First-principles data

We ran hybrid DFT (HSE06) on CdZn2Se3 in No. 156 (1.5 GPa) and found that its volume is 24.4 Å³ per atom. We ran SevenNet-0 (machine-learned potential) on Pd3Al in No. 194 and found that its volume is 15.0 Å³ per atom. When MgHg2Se2Te in No. 44 is calculated with DFT (r2SCAN), the volume is 30.5 Å³ per atom. We ran DFT-PBEsol on ScPtGa in P-62m and found that its volume is 16.9 Å³ per atom. We ran hybrid DFT (HSE06) on Zr2NiIn in No. 123 and found that its volume is 19.0 Å³ per atom. When BeMg3Te4 in No. 121 is calculated with DFT-PBEsol, the volume is 30.2 Å³ per atom. When Ag3PS4 in No. 215 (under biaxial strain of +1% in the (111) plane) is calculated with PET-MAD-S 1.6 (machine-learned potential), the volume is 22.1 Å³ per atom. As measured, unstrained Ag3PS4 (Pmn21) has a volume of 21.32 Å³/atom (diffraction). When FrK2F3 in No. 164 (+1.2% uniaxial deformation along [0001]) is calculated with DFT (r2SCAN), the volume is 22.1 Å³ per atom. When MgCd6O7 in No. 44 is calculated with DFT (LDA), the volume is 15.2 Å³ per atom. When In2Ga2BN5 in No. 119 is calculated with DFT-PBEsol, the volume is 11.5 Å³ per atom. When MgHgZn2O4 in No. 25 is calculated with DFT (r2SCAN), the volume is 13.0 Å³ per atom. When Pt2CoAl3 in P4/mmm (+1.5% uniaxial strain along [110]) is calculated with hybrid DFT (HSE06), the volume is 13.3 Å³ per atom. When ordered ScTe0.5S0.5 in No. 160 (under biaxial strain of +2% in the (11-20) plane) is calculated with hybrid DFT (HSE06), the volume is 21.4 Å³ per atom. We ran r2SCAN+D3(BJ)-ATM on MoNbCN in No. 11 and found that its volume is 10.8 Å³ per atom. When TaW2Ti in No. 44 is calculated with HSEsol, the volume is 16.1 Å³ per atom. We ran DFT-PBEsol on Nb2Ru in No. 69 (remark: doubtful: it relaxed to a cell whose proportions differ from the given one's by over 8%) and found that its volume is 16.2 Å³ per atom. We ran MS0 on LaCuOTe in No. 129 and found that its volume is 20.1 Å³ per atom. When InCu2Ga3O6 in No. 12 is calculated with HSE12s, the volume is 11.6 Å³ per atom. We ran DFT-PBEsol on Ru2Ir in No. 194 and found that its volume is 13.6 Å³ per atom. When Mg2Zn5S5Te2 in R3m is calculated with r2SCANh+SOC, the volume is 22.9 Å³ per atom. When Sc4YAlN6 in No. 38 is calculated with TM, the volume is 11.6 Å³ per atom. When Sc6Al2NO in No. 225 is calculated with SevenNet-0 (machine-learned potential), the volume is 17.3 Å³ per atom. When Hf2GaC in P63/mmc is calculated with DFT-PBEsol, the volume is 15.9 Å³ per atom. When CsMg4P2As in No. 123 is calculated with SG4, the volume is 25.2 Å³ per atom.